DFT (r2SCAN) gives AcAg2BS4 [I222] (-3.6% uniaxial strain along [100]) (remark: without LO-TO splitting) a highest phonon wavenumber at q = 0 (without LO–TO splitting) of 627 cm^-1. r²SCAN+D3(BJ) gives TiPtS3Se [P3m1] (+0.8% biaxial strain in the (0001) plane) (remark: without LO-TO splitting) a highest phonon wavenumber at q = 0 (without LO–TO splitting) of 353 cm^-1. PET-OMAD-S (machine-learned potential) gives CdTe7Zn6 [R3m, No. 160] (remark: without LO-TO splitting) a highest phonon wavenumber at q = 0 (without LO–TO splitting) of 200 cm^-1. DFT (PBEsol) gives Mg5Se2Te3 [I-4m2, No. 119] (remark: without LO-TO splitting) a highest phonon wavenumber at q = 0 (without LO–TO splitting) of 296 cm^-1. PET-MAD-S 1.6 (machine-learned potential) predicts that Ca2GaGe [Amm2, No. 38] (remark: without LO-TO splitting) has a highest phonon wavenumber at q = 0 (without LO–TO splitting) of 210 cm^-1. PBEsol+U+SOC gives O4PbZn2 [Fd-3m, No. 227] (remark: without LO-TO splitting) a highest phonon wavenumber at q = 0 (without LO–TO splitting) of 615 cm^-1. MACE-MPA-0 (machine-learned potential) predicts that Cu4Si2Ti3 [P-62m, No. 189] (remark: without LO-TO splitting) has a highest phonon wavenumber at q = 0 (without LO–TO splitting) of 339 cm^-1. r²SCAN+rVV10 predicts that CrMo2S2Se4 [P3m1, No. 156] ((0001) biaxial strain, ε∥ = -3%, ε⊥ = 0) (remark: not the ground state; doubtful; without LO-TO splitting) has a highest phonon wavenumber at q = 0 (without LO–TO splitting) of 498 cm^-1. PET-OMat-S+D3(BJ) (machine-learned potential) gives Hf3S6Se4Zr2 [P3m1, No. 156] (pressurized to 2 GPa) (remark: without LO-TO splitting) a highest phonon wavenumber at q = 0 (without LO–TO splitting) of 347 cm^-1. Tersoff (force field) gives CSi5 [P3m1, No. 156] (remark: without LO-TO splitting) a highest phonon wavenumber at q = 0 (without LO–TO splitting) of 837 cm^-1. DFT (PBEsol) gives AgW4 [I4/m, No. 87] (remark: without LO-TO splitting) a highest phonon wavenumber at q = 0 (without LO–TO splitting) of 196 cm^-1. SevenNet-l3i5+D3(BJ) (machine-learned potential) predicts that Cd2SnO4 [C2/m] (remark: without LO-TO splitting) has a highest phonon wavenumber at q = 0 (without LO–TO splitting) of 601 cm^-1. MACE-MPA-0+D3(BJ) (machine-learned potential) predicts that 2H-S2W (under +2.25% shear between [11-20] and [0001]) (remark: without LO-TO splitting) has a highest phonon wavenumber at q = 0 (without LO–TO splitting) of 441 cm^-1. When S2W (P63/mmc) is measured, the highest zone-centre phonon is 438 cm⁻¹ (at 300 K, by infrared reflectance, on a pressed pellet). DFT (PBEsol) gives BeCs4Sb2 [R-3m, No. 166] (remark: without LO-TO splitting) a highest phonon wavenumber at q = 0 (without LO–TO splitting) of 703 cm^-1. PET-MAD-S 1.6 (machine-learned potential) predicts that As4BeSi2Zn [I-4, No. 82] (remark: without LO-TO splitting) has a highest phonon wavenumber at q = 0 (without LO–TO splitting) of 516 cm^-1. DFT (PBEsol) gives AuKSe2 [P4/mbm, No. 127] (-1% isotropic strain within the (100) plane) (remark: without LO-TO splitting) a highest phonon wavenumber at q = 0 (without LO–TO splitting) of 229 cm^-1. In experiments on unstrained AuKSe2 (P4/mbm), the highest zone-centre phonon is 231 cm⁻¹ (far-infrared absorption). PET-OMAD-S (machine-learned potential) predicts that Hg2SSeTe2Zn2 [Cmm2, No. 35] (remark: without LO-TO splitting) has a highest phonon wavenumber at q = 0 (without LO–TO splitting) of 260 cm^-1. DFT (r2SCAN) predicts that La2O5Se [Aem2, No. 39] (remark: without LO-TO splitting) has a highest phonon wavenumber at q = 0 (without LO–TO splitting) of 818 cm^-1. PET-OMAD-S (machine-learned potential) predicts that AsCaMgSbSr [Cmc2_1, No. 36] (remark: without LO-TO splitting) has a highest phonon wavenumber at q = 0 (without LO–TO splitting) of 269 cm^-1. DFT (r2SCAN) gives CuLaSi [P6_3/mmc, No. 194] (keeping the LaZnSi lattice) (remark: without LO-TO splitting) a highest phonon wavenumber at q = 0 (without LO–TO splitting) of 269 cm^-1. DFT (r2SCAN) gives CsRbSbF5 [Amm2] (+0.8% biaxial strain in the (100) plane) (remark: without LO-TO splitting) a highest phonon wavenumber at q = 0 (without LO–TO splitting) of 537 cm^-1. DFT (PBEsol) gives Ga3AlP3As [R3m] (remark: without LO-TO splitting) a highest phonon wavenumber at q = 0 (without LO–TO splitting) of 439 cm^-1. DFT (PBEsol) gives As2Ca3P [P-62m, No. 189] (+0.75% strain applied along the [0001] axis) (remark: without LO-TO splitting) a highest phonon wavenumber at q = 0 (without LO–TO splitting) of 398 cm^-1. DFT (r2SCAN) gives SiZr [Fm-3m, No. 225] (remark: without LO-TO splitting) a highest phonon wavenumber at q = 0 (without LO–TO splitting) of 350 cm^-1.